With DFT-PBE, we obtain for ordered Sn0.25Ge0.75 [P-4m2, No. 115] (uniaxially strained by -1% along [110]) a theoretical band gap of 0.00 eV.

With SCAN, we obtain for Te [C2/m, No. 12] (remark: doubtful: it includes the strain energy of another functional's geometry) an energy relative to the P3121 structure of 27.18 meV/atom.

With PBE+U, we obtain for V2CrO3F6 [Cc] a largest spin moment on one atom of 2.860 μB.

With DFT-PBEsol, we obtain for Cu2FeSnS4 [Fmm2, No. 42] (uniaxially strained by +0.5% along [100]) a lattice constant a of 7.641 Å, a lattice constant b of 7.611 Å, a lattice constant c of 10.48 Å, a density of 4.684 g/cm³, a mean distance to the nearest neighbour of 2.280 Å and a shortest distance from Fe to its first shell of neighbours of 2.244 Å. As measured, unstrained Cu2FeSnS4 (stannite, I-42m) has a density of 4.4 g/cm³.

With rSCAN, we obtain for an ultrathin sheet of CdI2 an electron affinity of 3.83 eV.

Calculations on TiWO5 [I4mm, No. 107] (under 9 GPa) with PET-MAD-S 1.6+D3(BJ) (machine-learned potential) yield a volume of 16.0 Å³/atom.

Calculations on thortveitite-type In2Si2O7 (under 6 GPa) with rSCAN yield a volume of 11.6 Å³/atom. In the lab, In2Si2O7 (C2/m) at ambient pressure shows a volume of 11.89 Å³/atom (300 K, diffraction).

Calculations on AgSn2 [Fm-3m, No. 225] (using the IrSn2 cell parameters) with MS2 yield a theoretical band gap of 0.00 eV.

With LAK, we obtain for MgY2NiCd [Cmmm, No. 65] a density of states within about 0.2 eV of the Fermi level of 0.737 states/eV per atom.

Calculations on AuZn3 [P-6m2, No. 187] with DFT-PBEsol (remark: without LO-TO splitting) yield a highest zone-center phonon of 216 cm-1.

Calculations on TiOS [F-43m, No. 216] with DFT-HSE06 yield a theoretical smallest direct gap of 1.330 eV.

With HSEsol, we obtain for Ge5SSeTe3 [Cm] (+3% uniaxial strain along [010]) a theoretical band gap of 0.67 eV.

With MACE-MPA-0 (machine-learned potential), we obtain for CsTlNb2O7 [P4/mmm] a volume of 16.8 Å³/atom.

Calculations on pyrite-type PdSb2 (uniaxially strained by -2% along [110]) with CHGNet 0.3.0 (machine-learned potential) yield a volume of 23.6 Å³/atom. Experimentally, unstrained PdSb2 (Pa-3) has a volume of 22.45 Å³/atom (diffraction).

Calculations on SrFCl [P4/nmm, No. 129] (using the BaFCl cell parameters) with optB88-vdW yield an electron effective mass of 0.40 m_e.

Calculations on BaSrTiSnO6 [P4/nmm, No. 129] with DFT-PBE yield a formation energy of -2.65 eV/atom.

Calculations on hcp Al [P63/mmc, No. 194] with DFT-PBEsol yield a volume of 16.3 Å³/atom. In the lab, Al (Fm-3m) shows a volume of 16.60 Å³/atom (diffraction).

With rev-vdW-DF2, we obtain for Sn3Si3C4Ge2 [P3m1, No. 156] (uniaxially strained by -4.5% along [1-100]) a theoretical band gap of 0.00 eV.

Calculations on Cr3Si4As2 [C222, No. 21] with PET-OMat-S (machine-learned potential) yield a shear modulus (Hill average) of 74.04 GPa and a Young's modulus (Hill average) of 193.4 GPa.

With DFT-PBE, we obtain for Ga2SbAs [P3m1] (+3% biaxial strain in the (0001) plane, other dimensions held) an energy relative to the unstrained cell of 17.15 meV/atom and a mean in-plane stress, positive in tension of 3.301 GPa.

With DFT (LDA), we obtain for an ultrathin sheet of HfSn2S3Se3 an electron effective mass of 0.34 m_e.

With r2SCAN+D3(BJ), we obtain for Pt5SSe6Te3 [P3m1, No. 156] ((0001)-plane biaxial strain: -0.5%) a density of states within about 0.4 eV of the Fermi level of 0.314 states/eV per atom, an energy relative to the unstrained cell of 0.403 meV/atom and a mean in-plane stress, positive in tension of -0.719 GPa.

Calculations on MgO (uniaxially strained by +1.5% along [110]) with CHGNet 0.3.0 (machine-learned potential) yield an energy relative to the unstrained cell of 1.343 meV/atom and a uniaxial stress, positive in tension of 2.953 GPa.

With PW91, we obtain for Pb2MgBr6 [P-3m1, No. 164] an electron effective mass of 0.55 m_e.

With DFT-r2SCAN, we obtain for La2TiMnO7 [Cmc21, No. 36] a magnetic moment of 0.27 μB/atom.

With DFT-PBEsol, we obtain for ScGaO3 [P63cm, No. 185] a volume of 10.8 Å³/atom.

With DFT-PBE, we obtain for Hf5SiN8 [I-4, No. 82] a density of 9.325 g/cm³, a mean distance to the nearest neighbour of 1.931 Å, a lattice constant a of 7.435 Å, a lattice constant c of 6.653 Å and a mean distance from the Hf site to its 4 nearest neighbours of 2.105 Å.

With DFT (LDA), we obtain for ordered In1.5Al0.5O3 [R3, No. 146] a static dielectric constant of 12.3.

Calculations on TaWO4 [Pmmm, No. 47] with DFT-r2SCAN yield a formation energy of -2.39 eV/atom.

Calculations on an ultrathin sheet of BiSb3Se3Te3 (+3% in-plane uniaxial strain perpendicular to the shortest lattice vector) with DFT-PBEsol yield a theoretical band gap of 0.58 eV.

Calculations on zinc-blende InN with BLYP (remark: without LO-TO splitting) yield a highest zone-center phonon of 407 cm-1. Experimentally, InN (F-43m) has a highest zone-centre phonon of 457 cm⁻¹ (film, Raman scattering).

Calculations on ordered In0.8Al0.2P [Imm2, No. 44] ((100)-plane biaxial strain: -2.4%) with PET-OMat-S (machine-learned potential) yield a volume of 24.4 Å³/atom.